DFT results

[HSE] InHfZr2N4 [P2/m]: density of states within about 0.2 eV of the Fermi level = 0.252 states/eV per atom
[GGA-PBEsol] SrGaTaO5 [C2/c]: mean electron effective mass = 0.66 electron masses
[rev-vdW-DF2] TaZrSTe3 [P3m1]: formation energy = -0.84 eV per atom
[WC] ordered Ga0.2Al0.8N [I4/m] (remark: doubtful: it includes the strain energy of another functional's geometry): formation energy = -1.33 eV per atom
[MACE-MPA-0 (machine-learned potential)] Sc6FeAl2 [P-62m]: elastic constant C44 = 38.98 GPa, Poisson's ratio (Hill average) = 0.289, longitudinal speed of sound in a polycrystal = 5.518 km/s, transverse speed of sound in a polycrystal = 3.007 km/s, elastic Debye temperature = 364.5 K
[MACE-MPA-0 (machine-learned potential)] Ca2LuNi7P3 [I-4m2]: shear modulus (Hill average) = 46.97 GPa, Young's modulus (Hill average) = 124.1 GPa, elastic constant C11 = 182.9 GPa, elastic constant C12 = 73.64 GPa, elastic constant C13 = 89.39 GPa, elastic constant C33 = 166.8 GPa
[r²SCAN] Cu3As2O8 [P-1] (remark: not the ground state): net magnetic moment = 0.23 μB per atom
[HISS] C4H10Cl2N10Zn [C2/c], at 8 GPa (remark: doubtful): hole mass (harmonic mean over directions) = 3.724 m_e
[rev-vdW-DF2] ordered InOCl0.5Br0.5 [Pmm2]: mean electron effective mass = 0.28 electron masses
[GGA-PBEsol] EuCu2Si2 [I4/mmm]: volume = 15.9 Å³ per atom
[HSE] YPd5Al4 [P4/mmm], +0.75% uniaxial strain along [100]: calculated band gap = 0.00 eV
[HSE] NaUO3 [Pm-3m]: largest spin moment on one atom = 0.857 μB [experiment: NaUO3 (Pnma): ordered moment = 0.2 μB (for U, roughly, at a low temperature, by neutron diffraction, on a powder)]
[SevenNet-l3i5 (machine-learned potential)] LaY2Fe9 [R-3m]: formation energy = -0.10 eV per atom
[LDA] PtAu4Ag4 [I4/mmm]: density of states within about 0.2 eV of the Fermi level = 0.290 states/eV per atom
[r²SCAN] Co3PtCu4 [P2/m], (001) biaxial strain, ε = +0.8%: net magnetic moment = 0.73 μB per atom
[HSE] LuAlB2O6 [R-3], (0001) biaxial strain, ε = +1.6%: volume = 9.7 Å³ per atom
[HSE06+D3] C2H9N4O4P [Cc], at 2 GPa: lattice constant a = 6.521 Å, lattice constant b = 6.461 Å, lattice constant c = 15.72 Å, density = 1.862 g/cm³, mean distance to the nearest neighbour = 1.138 Å, shortest distance from N to its first shell of neighbours = 1.011 Å [experiment: C2H9N4O4P (Cc): a = 6.683, b = 6.753, c = 16.243 Å (single crystal, 80 K, single-crystal X-ray diffraction, on the paper's own axes)]
[r2SCAN+D3(BJ)] TaS2H [R3m]: hole mass (harmonic mean over directions) = 0.838 m_e
[GGA-PBEsol] NaCrSe2 [P-3m1], at 3 GPa: largest spin moment on one atom = 2.924 μB, magnetocrystalline anisotropy (positive for an easy axis) = 0.006 meV/atom, magnetocrystalline anisotropy per volume (positive for an easy axis) = 0.047 MJ/m³, orbital moment of the most magnetic element = 0.006 μB [experiment: NaCrSe2 (R-3m) at ambient pressure: ordered moment = 2.36 μB (for Cr, powder neutron diffraction)]
[GGA-PBEsol] ScFeAl2 [Cmcm], in the ferromagnetic phase: formation energy = -0.39 eV per atom
[r²SCAN] TaIr3 [I4/mmm]: formation energy = -0.66 eV per atom
[PET-OMat-S (machine-learned potential)] Pt3Fe3Cu2 [Cmmm]: formation energy = -0.13 eV per atom
[CHGNet 0.3.0 (machine-learned potential)] CaC4O4 [I41/amd], uniaxial strain ∥ [100]: +0.8%: volume = 13.9 Å³ per atom
[HSE] Pb2SnHg2S5 [R3m] (remark: doubtful: it includes the strain energy of another functional's geometry): formation energy = -0.28 eV per atom